First-principles data

| compound | symmetry | system | method | remark | result | measured |
|---|---|---|---|---|---|---|
| monoclinic Al3Zr6CN2 | C2/m, No. 12 | - | HSE06 | - | density of states within about 0.4 eV of the Fermi level 0.283 states/eV per atom; shear modulus (Hill average) 93.90 GPa; Young's modulus (Hill average) 231.1 GPa; Poisson's ratio (Hill average) 0.231; longitudinal speed of sound in a polycrystal 6.918 km/s; transverse speed of sound in a polycrystal 4.094 km/s | - |
| Ga5N2PAs2 | R3m | - | HSE06 | - | energy of formation -0.18 eV per atom | - |
| monoclinic Ni6Rh3Sc2Y | C2/m, No. 12 | - | HSE06 | doubtful: it relaxed to a cell whose proportions differ from the given one's by over 8% | calculated band gap 0.00 eV | - |
| zinc-blende BiIn | - | - | r²SCAN+D3(BJ) | - | density of states within about 0.2 eV of the Fermi level 0.039 states/eV per atom | - |
| wurtzite-derived Zn2PN3 | - | -2% [100] uniaxial strain | r2SCAN | - | lattice constant a 9.142 Å; lattice constant b 5.485 Å; lattice constant c 4.948 Å; density 5.455 g/cm³; mean distance to the nearest neighbour 1.748 Å; shortest distance from P to its first shell of neighbours 1.608 Å | Zn2PN3 (Cmc21): a = 9.378, b = 5.477, c = 4.924 Å (powder X-ray diffraction, on the paper's own axes) |
| orthorhombic CuSiSO2 | Pmc2_1, No. 26 | - | rVV10 | - | density 3.493 g/cm³; mean distance to the nearest neighbour 1.829 Å; lattice constant a 2.957 Å; mean distance from O to its nearest neighbour 1.651 Å; mean distance from S to its nearest neighbour 2.211 Å | - |
| tetragonal RuV2 | P4/mmm, No. 123 | - | LDA | - | density of states within about 0.2 eV of the Fermi level 0.851 states/eV per atom | - |
| triclinic WMo3O12 | P1, No. 1 | (001)-plane biaxial strain: +3% | r2SCAN | - | static permittivity 17.0 | - |
| monoclinic CuRhTe4 | P2/m, No. 10 | - | HSEsol | - | elastic Debye temperature 229.4 K | - |
| MoNiSi | Imma | on the lattice of MoNiGa | LDA | - | density of states within about 0.2 eV of the Fermi level 0.699 states/eV per atom | - |
| rhombohedral Zn4CdS3Se2 | R3m, No. 160 | - | r²SCAN+D3(BJ)-ATM | - | mean electron mass 0.16 electron masses | - |
| tetragonal PbTiO3 | P4mm | -2.4% uniaxial strain along [100] | PBEsol | - | calculated band gap 1.72 eV | - |
| tetragonal ScCs2Cl5 | P4/mmm, No. 123 | - | r2SCAN | doubtful | mean electron mass 2.73 electron masses | - |
| tetragonal CuKCl2 | I-42d, No. 122 | - | MS1 | - | calculated band gap 1.73 eV | - |
| rhombohedral ZnSiN2 | R3m, No. 160 | - | r²SCAN+D3(BJ) | - | energy of formation -0.72 eV per atom | - |
| tetragonal PtRhMo | I4mm, No. 107 | - | r2SCAN | - | density of states within about 0.2 eV of the Fermi level 0.765 states/eV per atom; mean Fermi velocity 5.115 10⁵ m/s; Drude plasma energy (mean over directions) 6.868 eV; Drude plasma energy (in the basal plane) 7.823 eV; resistivity times mean free path, ρλ (mean over directions) 6.715 10⁻¹⁶ Ω m²; resistivity times mean free path, ρλ (in the basal plane) 5.171 10⁻¹⁶ Ω m² | - |
| NiAuTe | F-43m | - | WC | - | energy of formation -0.03 eV per atom | - |
| Y2SiTe | P4/mmm | - | HSEsol | - | elastic Debye temperature 307.9 K | - |
| tetragonal InNb3 | P4/mmm, No. 123 | - | LDA | - | volume 18.1 Å³ per atom | InNb3 (Pm-3n): volume 18.64 Å³/atom (diffraction) |
| rhombohedral PbNa2Se2O8 | R-3m, No. 166 | - | PBEsol | - | bulk modulus 46 GPa | - |
| tetragonal Cu3InPd2 | P4/mmm, No. 123 | - | PBEsol | - | energy of formation -0.10 eV per atom | - |
| hexagonal V3N | P6_322, No. 182 | lattice fixed to that of W3N | HSE06 | - | calculated band gap 0.00 eV | unstrained V3N (phase not stated): band gap 0 eV (metallic, no gap) |
| monoclinic InB3N4 | Pm, No. 6 | - | sX-LDA | - | mean electron mass 0.39 electron masses | - |
| AgSeO3 | P21/m | - | PBEsol | - | volume 12.2 Å³ per atom | - |